Ti<sub>7</sub>Mo<sub>6</sub> (space group R-3m) / PBEsol / calculated E<sub>g</sub> 0.0 eV
Ni (space group Pm-3n) / HSE06 / calculated E<sub>g</sub> 0.0 eV; vs measured: Ni (Fm-3m): band gap 0 eV (a metal, no gap)
Cu4Zr2Te5S (space group Cm), +4.5% biaxial strain in the (001) plane / evGW@r²SCAN / calculated E<sub>g</sub> 0.8 eV
NpPd<sub>2</sub>Si<sub>2</sub> (space group I4/mmm), (110) biaxial strain, ε = +1.2% / PBEsol (remark: not the ground state) / calculated E<sub>g</sub> 0.0 eV